AgAl (Pmmn, No. 59), +2.4% biaxial strain in the (010) plane, other dimensions held
functional: EAM (force field)
remark: doubtful: it relaxed to a cell whose proportions differ from the given one's by over 8%; without LO-TO splitting
highest optical phonon frequency at Γ: 231 cm⁻¹

anatase titanium dioxide (I4₁/amd, No. 141), +3% biaxial strain in the (001) plane
functional: DFT (PBE)
remark: without LO-TO splitting
highest optical phonon frequency at Γ: 543 cm⁻¹
experiment: unstrained TiO2 (anatase, I41/amd): highest zone-centre phonon 639 cm⁻¹ (powder, Raman)

WSSe (R3m, No. 160), +1.5% biaxial strain in the (0001) plane, other dimensions held
functional: PBE+D3(BJ)
remark: without LO-TO splitting
highest optical phonon frequency at Γ: 410 cm⁻¹
experiment: WSSe (Janus 2H-type monolayer, P3m1): highest zone-centre phonon 420 cm⁻¹ (monolayer, 298 K, Raman)

FeCoSi₄ (R3̄m, No. 166)
functional: PET-OMat-S (machine-learned potential)
remark: without LO-TO splitting
highest optical phonon frequency at Γ: 333 cm⁻¹

Ca₂AlNbO₆ (P4/mmm, No. 123)
functional: MACE-MPA-0 (machine-learned potential)
remark: without LO-TO splitting
highest optical phonon frequency at Γ: 750 cm⁻¹

ScBi₂GaO₆ (R3̄, No. 148)
functional: MACE-MPA-0 (machine-learned potential)
remark: without LO-TO splitting
highest optical phonon frequency at Γ: 625 cm⁻¹

tantalum dioxyfluoride (P4/mmm, No. 123), -2.4% uniaxial strain along [001]
functional: PET-MAD-S 1.6 (machine-learned potential)
remark: without LO-TO splitting
highest optical phonon frequency at Γ: 577 cm⁻¹

RhCd₂ (P4/mmm, No. 123), +0.8% biaxial strain in the (001) plane
functional: WC
remark: without LO-TO splitting
highest optical phonon frequency at Γ: 228 cm⁻¹